| crystal | space group | case | method | result | measured |
|---|---|---|---|---|---|
| Ge3C | P-4m2 | - | GFN1-xTB (tight binding) | shear modulus (Hill average) 46.67 GPa; Young's modulus (Hill average) 120.4 GPa; elastic constant C11 162.9 GPa; elastic constant C12 57.79 GPa; elastic constant C13 66.83 GPa; elastic constant C33 152.1 GPa | - |
| Na2HgO2 | I4/mmm | - | PET-OMAD-S (machine-learned potential) | shear modulus (Hill average) 28.02 GPa; Young's modulus (Hill average) 69.58 GPa; elastic constant C11 78.59 GPa; elastic constant C12 11.43 GPa; elastic constant C13 20.67 GPa; elastic constant C33 170.8 GPa | - |
| CdZnSeTe | P3m1 | - | PET-OMAD-S (machine-learned potential) | shear modulus (Hill average) 17.61 GPa; Young's modulus (Hill average) 47.00 GPa; elastic constant C11 68.18 GPa; elastic constant C12 35.87 GPa; elastic constant C13 32.09 GPa; elastic constant C33 92.79 GPa | - |
| 3R-CuAlO2 | - | - | GGA-PBEsol | shear modulus (Hill average) 83.13 GPa; Young's modulus (Hill average) 216.8 GPa; elastic constant C11 303.0 GPa; elastic constant C12 78.32 GPa; elastic constant C13 96.77 GPa | - |
| TaTiC2 | P4/mmm | - | GGA-PBEsol | shear modulus (Hill average) 229.8 GPa; Young's modulus (Hill average) 552.2 GPa; highest zone-centre vibration of the computed cell 657.1 cm⁻¹; Poisson's ratio (Hill average) 0.202; longitudinal speed of sound in a polycrystal 7.836 km/s; transverse speed of sound in a polycrystal 4.791 km/s | - |
| GaBAs2 | P-4m2 | - | GGA-PBEsol | shear modulus (Hill average) 65.38 GPa; Young's modulus (Hill average) 160.2 GPa; elastic constant C11 194.3 GPa; elastic constant C12 30.58 GPa; elastic constant C13 61.94 GPa | - |
| zinc-blende ZnS | F-43m | - | PET-OMAD-S (machine-learned potential) | shear modulus (Hill average) 33.33 GPa; Young's modulus (Hill average) 87.21 GPa; elastic constant C11 102.4 GPa; elastic constant C12 62.41 GPa; elastic constant C44 46.96 GPa; Poisson's ratio (Hill average) 0.308 | shear modulus = 31.5 GPa (sphalerite, 298 K, isotropic average), Young's modulus = 74.5 GPa (zinc blende), C11 = 102 GPa (sphalerite, single crystal, 298 K), C12 = 65.34 GPa (β, single crystal), C44 = 46.13 GPa (single crystal, 300 K), Poisson's ratio = 0.29 (sphalerite, CVD material) |
| half-Heusler MgAgSb | - | - | PET-OMAD-S (machine-learned potential) | shear modulus (Hill average) 15.18 GPa; Young's modulus (Hill average) 42.10 GPa; elastic constant C11 69.04 GPa; elastic constant C12 58.23 GPa; elastic constant C44 29.36 GPa; highest zone-centre vibration of the computed cell 194.7 cm⁻¹ | MgAgSb (I-4c2): Young's modulus = 55 GPa (polycrystal, nanostructure, indentation) |
| Ca2Si | Fm-3m | - | GGA-PBEsol | shear modulus (Hill average) 25.45 GPa; Young's modulus (Hill average) 62.70 GPa; elastic constant C11 85.45 GPa; elastic constant C12 15.75 GPa; elastic constant C44 20.58 GPa | - |
| alpha-Ti | P63/mmc | - | PET-OMAD-S (machine-learned potential) | shear modulus (Hill average) 47.73 GPa; Young's modulus (Hill average) 124.9 GPa; elastic constant C11 174.6 GPa; elastic constant C12 79.08 GPa; elastic constant C13 68.98 GPa; elastic constant C33 195.8 GPa | shear modulus = 43.8 GPa (293 K), Young's modulus = 103 GPa (298 K, wire), C11 = 162 GPa (hcp, single crystal), C12 = 92 GPa (hcp alpha, single crystal, ultrasonic), C13 = 69 GPa (hcp, single crystal, 298 K), C33 = 180.7 GPa (single crystal, 300 K) |
| Pb2SnS2Se | I4/mmm | - | DFT-LDA | shear modulus (Hill average) 35.00 GPa; Young's modulus (Hill average) 88.61 GPa; elastic constant C11 109.2 GPa; elastic constant C12 65.75 GPa; elastic constant C13 14.57 GPa; elastic constant C33 159.7 GPa | - |
| Al4As3Sb | P3m1 | - | GGA-PBEsol | shear modulus (Hill average) 34.64 GPa; Young's modulus (Hill average) 88.45 GPa; elastic constant C11 116.5 GPa; elastic constant C12 44.98 GPa; elastic constant C13 33.61 GPa | - |
| In3P2As | I-4m2 | - | GFN1-xTB (tight binding) | shear modulus (Hill average) 20.99 GPa; Young's modulus (Hill average) 56.63 GPa; elastic constant C11 95.59 GPa; elastic constant C12 38.72 GPa; elastic constant C13 52.68 GPa; elastic constant C33 82.64 GPa | - |
| Ga2NP | P3m1 | - | PET-OMAD-S (machine-learned potential) | shear modulus (Hill average) 56.46 GPa; Young's modulus (Hill average) 144.3 GPa; elastic constant C11 176.8 GPa; elastic constant C12 68.06 GPa; elastic constant C13 62.09 GPa; elastic constant C33 246.4 GPa | - |
| BGa2AlN4 | P-42m | - | PET-OMat-S (machine-learned potential) | shear modulus (Hill average) 139.9 GPa; Young's modulus (Hill average) 343.3 GPa; elastic constant C11 348.6 GPa; elastic constant C12 139.3 GPa; elastic constant C13 148.4 GPa; elastic constant C33 316.3 GPa | - |
| La2O2Se | P-3m1 | - | PET-OMAD-S (machine-learned potential) | shear modulus (Hill average) 37.74 GPa; Young's modulus (Hill average) 96.63 GPa; highest zone-centre vibration of the computed cell 414.6 cm⁻¹; Poisson's ratio (Hill average) 0.280; longitudinal speed of sound in a polycrystal 4.414 km/s; transverse speed of sound in a polycrystal 2.439 km/s | - |
| GaAlP2 | P-4m2 | - | GGA-PBEsol | shear modulus (Hill average) 49.18 GPa; Young's modulus (Hill average) 123.9 GPa; elastic constant C11 160.9 GPa; elastic constant C12 33.61 GPa; elastic constant C13 63.24 GPa | - |
| KF | Fm-3m | - | GGA-PBE | shear modulus (Hill average) 16.77 GPa; Young's modulus (Hill average) 42.31 GPa; elastic constant C11 60.48 GPa; elastic constant C12 14.18 GPa; elastic constant C44 13.48 GPa; Poisson's ratio (Hill average) 0.262 | shear modulus = 16.88 GPa (rock salt, 298 K, Hill average of single-crystal constants, ultrasonic pulse), Young's modulus = 41 GPa, C11 = 65.6 GPa (single crystal, 300 K), C12 = 15 GPa (cubic, single crystal, 298 K), C44 = 12.3 GPa (at room temperature, on a single crystal), Poisson's ratio = 0.275 (isotropic average of measured elastic constants) |
| CuAu-ordered GaAlN2 | - | - | GGA-PBEsol | shear modulus (Hill average) 111.2 GPa; Young's modulus (Hill average) 280.5 GPa; elastic constant C11 383.4 GPa; elastic constant C12 53.27 GPa; elastic constant C13 153.7 GPa | - |
| NbAs | I41md | at 10 GPa | GGA-PBEsol | shear modulus (Hill average) 105.5 GPa; Young's modulus (Hill average) 272.9 GPa; elastic constant C11 346.2 GPa; elastic constant C12 198.7 GPa; elastic constant C13 159.4 GPa; elastic constant C33 277.6 GPa | - |
| Cu3Au-type VIr3 | - | - | PET-OMAD-S (machine-learned potential) | shear modulus (Hill average) 213.1 GPa; Young's modulus (Hill average) 524.2 GPa; elastic constant C11 528.6 GPa; elastic constant C12 220.6 GPa; elastic constant C44 264.9 GPa; highest zone-centre vibration of the computed cell 223.8 cm⁻¹ | - |
| monoclinic ZrO2 | P21/c | at 6 GPa | GGA-PBEsol | shear modulus (Hill average) 97.12 GPa; Young's modulus (Hill average) 245.3 GPa; Poisson's ratio (Hill average) 0.263; longitudinal speed of sound in a polycrystal 7.033 km/s; transverse speed of sound in a polycrystal 3.991 km/s | ZrO2 (monoclinic, P21/c) at ambient pressure: shear modulus = 97 GPa (polycrystal, extrapolated to zero porosity), Young's modulus = 250 GPa, Poisson's ratio = 0.3 (ceramic); ZrO2 (phase not stated) at ambient pressure: longitudinal speed of sound = 7.02 km/s (ceramic, sample density 5.70 g/cm3), transverse speed of sound = 3660 m/s (ceramic, sample density 5.70 g/cm3) |
| rock-salt CsF | Fm-3m | - | GGA-PBE | shear modulus (Hill average) 9.54 GPa; Young's modulus (Hill average) 24.84 GPa; elastic constant C11 37.55 GPa; elastic constant C12 12.61 GPa; elastic constant C44 7.96 GPa | shear modulus = 9.61 GPa (NaCl structure, polycrystal, 298 K, Voigt-Reuss-Hill average of single-crystal constants, from single-crystal elastic constants), Young's modulus = 25.41 GPa (NaCl structure, polycrystal, 298 K, Voigt-Reuss-Hill average of single-crystal constants, from single-crystal elastic constants), C11 = 44.06 GPa (NaCl structure, single crystal, 298 K, adiabatic, ultrasonic), C12 = 13.8 GPa (NaCl structure), C44 = 7.75 GPa (300 K) |
| Au2S | Pn-3m | - | GGA-PBEsol | shear modulus (Hill average) 3.24 GPa; Young's modulus (Hill average) 9.58 GPa; elastic constant C11 85.13 GPa; elastic constant C12 79.83 GPa; elastic constant C44 3.70 GPa | - |
| InSb | - | - | GGA-PBEsol | shear modulus (Hill average) 20.28 GPa; Young's modulus (Hill average) 52.51 GPa; elastic constant C11 60.53 GPa; elastic constant C12 33.57 GPa; elastic constant C44 26.67 GPa; highest zone-centre vibration of the computed cell 172.2 cm⁻¹ | shear modulus = 22.1 GPa (isotropic average of measured elastic constants), Young's modulus = 61.9 GPa (zincblende, isotropic polycrystal average), C11 = 67.2 GPa (ZnS type, single crystal, adiabatic), C12 = 35.31 GPa (zinc blende, 300 K), C44 = 30.2 GPa (single crystal, 300 K) |
| alpha-GeTe | R3m | at 1 GPa | GGA-PBEsol | shear modulus (Hill average) 37.08 GPa; Young's modulus (Hill average) 89.16 GPa; elastic constant C11 114.8 GPa; elastic constant C12 20.77 GPa; elastic constant C13 30.76 GPa | GeTe (R3m) at ambient pressure: shear modulus = 23.4 GPa (ultrasonic pulse-echo time of flight), Young's modulus = 50.9 GPa (resonant ultrasound spectroscopy at room temperature) |
| HfNi2Si2 | I4/mmm | - | PET-OMAD-S (machine-learned potential) | shear modulus (Hill average) 68.78 GPa; Young's modulus (Hill average) 182.5 GPa; elastic constant C11 242.5 GPa; elastic constant C12 125.1 GPa; elastic constant C13 148.6 GPa; elastic constant C33 254.6 GPa | - |
| Mg3ScB8 | P6/mmm | - | PET-OMAD-S (machine-learned potential) | shear modulus (Hill average) 137.4 GPa; Young's modulus (Hill average) 321.6 GPa; elastic constant C11 444.8 GPa; elastic constant C12 66.71 GPa; elastic constant C13 32.04 GPa; elastic constant C33 330.8 GPa | - |
| antiperovskite Ti3InC | - | - | PET-OMAD-S (machine-learned potential) | shear modulus (Hill average) 79.05 GPa; Young's modulus (Hill average) 201.0 GPa; elastic constant C11 283.4 GPa; elastic constant C12 78.38 GPa; elastic constant C44 66.37 GPa; Poisson's ratio (Hill average) 0.272 | - |
| In2AlSb2As | I-4m2 | - | GGA-PBEsol | shear modulus (Hill average) 24.76 GPa; Young's modulus (Hill average) 63.73 GPa; elastic constant C11 87.67 GPa; elastic constant C12 23.74 GPa; elastic constant C13 38.48 GPa; elastic constant C33 71.92 GPa | - |
| PtCu2 | Fd-3m | - | PET-OMAD-S (machine-learned potential) | shear modulus (Hill average) 63.09 GPa; Young's modulus (Hill average) 171.4 GPa; elastic constant C11 262.6 GPa; elastic constant C12 171.3 GPa; elastic constant C44 78.35 GPa; Poisson's ratio (Hill average) 0.358 | - |
| Ru2IrNi | P-6m2 | - | PET-OMAD-S (machine-learned potential) | shear modulus (Hill average) 146.3 GPa; Young's modulus (Hill average) 377.9 GPa; elastic constant C11 538.9 GPa; elastic constant C12 197.3 GPa; elastic constant C13 182.6 GPa; elastic constant C33 521.7 GPa | - |